{"compound": "Cu2B2S3Se", "space_group": "C2, #5", "system": "-2% biaxial strain in the (001) plane", "method": "r²SCAN", "atomic volume [Å³ per atom]": 14}
{"compound": "NaZr2BiTe2", "space_group": "R-3m, #166", "system": "at 3 GPa", "method": "r²SCAN", "atomic volume [Å³ per atom]": 27}
{"compound": "Ba3OS2", "space_group": "P-3m1, #164", "method": "r2SCAN+D3(BJ)", "atomic volume [Å³ per atom]": 28}
{"compound": "Li2PtAl", "space_group": "F-43m", "method": "PET-OMat-S (machine-learned potential)", "atomic volume [Å³ per atom]": 14, "measured": "volume 13.47 Å³/atom (diffraction)"}